We ran LDA on a sheet of SnI₂ (tin(II) iodide) and found that its lowest optical phonon at the zone centre (negative if imaginary) is 76.90 cm⁻¹. When RhCu₃ in Cmmm (+1.5% biaxial strain parallel to (001)) is calculated with PBEsol, the density of states within about 0.2 eV of the Fermi level is 0.733 states/eV per atom, the mean Fermi velocity is 3.825 10⁵ m/s, the energy relative to the unstrained cell is 4.330 meV/atom and the mean in-plane stress, positive in tension is 4.154 GPa. When KLiNb₂O₆ in R32 (external pressure of 8 GPa) is calculated with PBEsol, the hole mass (harmonic mean over directions) is 1.706 m_e. We ran r2SCAN on cubic SbK₃ and found that its volume is 38 Å³/atom. As measured, SbK3 (Fm-3m) has a volume of 38.29 Å³/atom (diffraction). We ran LAK on ZrTaCN in R3m and found that its volume is 12 Å³/atom. We ran MACE-MPA-0 (machine-learned potential) on InAlS₃ in R32 and found that its bulk modulus is 83 GPa. When YScSi₂O₇ in C2 (ε_[100] = +1%, uniaxial) is calculated with PBEsol, the volume is 12 Å³/atom. We ran WC on ScNbInC in P6₃mc and found that its density of states within about 0.2 eV of the Fermi level is 0.349 states/eV per atom. We ran PET-OMat-S (machine-learned potential) on YLuSi₂O₇ in C2/m (-1% biaxial strain parallel to (100)) and found that its volume is 13 Å³/atom. We ran PBE on ordered ZnS₀.₅Te₀.₅ in R3m (ε_[0001] = +2.25%, uniaxial) and found that its volume is 25 Å³/atom. When MnFePtNi in Pmmm is calculated with PBEsol (remark: not the ground state), the magnetic moment is 1.4 μB/atom. We ran PET-MAD-S 1.6 (machine-learned potential) on Ga₂AlAs₂Sb in I-4m2 (+0.5% biaxial strain parallel to (001)) and found that its lowest optical phonon at the zone centre (negative if imaginary) is 69.78 cm⁻¹. We ran PBE on Cd₄Zn₄S₇Se in P3m1 and found that its volume is 23 Å³/atom. When AsGaAl₂N₄ in Pm is calculated with PBE (remark: doubtful: it includes the strain energy of another functional's geometry), the formation energy is -0.6 eV/atom. We ran PBEsol on CaPbTi₂O₆ in P4/mmm and found that its volume is 12 Å³/atom. We ran PET-OMat-S (machine-learned potential) on CuAl₃ in Cmmm and found that its formation energy is 0.0 eV/atom. When CuMnSb in I-4m2 ((001) biaxial strain, ε∥ = +2%, ε⊥ = 0) is calculated with PBE, the mean distance to the nearest neighbour is 2.674 Å, the shortest distance from Sb to its first shell of neighbours is 2.674 Å and the longest distance from Sb to its first shell of neighbours is 2.674 Å. We ran PBE on ZrS₂ (zirconium disulfide) in P4₂/nmc and found that its density is 4.133 g/cm³, its mean distance to the nearest neighbour is 2.555 Å, its lattice constant a is 4.416 Å, its lattice constant c is 6.402 Å and its mean distance from the S site to its 2 nearest neighbours is 2.555 Å. Experiment gives ZrS2 (hexagonal, P-3m1) a density of 3.87 g/cm³. When GeBi₃SbTe₇ in P3m1 (external pressure of 4 GPa) is calculated with LDA (remark: doubtful: the gap is so narrow that the bands may be inverted), the electron effective mass is 0.05 m_e. We ran PET-OMAD-S+D3(BJ) (machine-learned potential) on B₂Al₂P₃As in Amm2 and found that its elastic Debye temperature is 557.0 K. We ran r²SCAN+rVV10 on ordered NbS₀.₂₅Se₁.₇₅ in Pm (remark: doubtful: it includes the strain energy of another functional's geometry) and found that its formation energy is -1.0 eV/atom. We ran GFN1-xTB (tight binding) on ordered AlP₀.₅As₀.₅ in R-3m and found that its volume is 17 Å³/atom. We ran PBEsol on ordered Ga₀.₅Al₀.₅As in F-43m and found that its density is 4.450 g/cm³, its mean distance to the nearest neighbour is 2.461 Å and its lattice constant a is 11.38 Å. We ran PBE on LuVIn in Fmm2 and found that its magnetic moment is 0.0 μB/atom.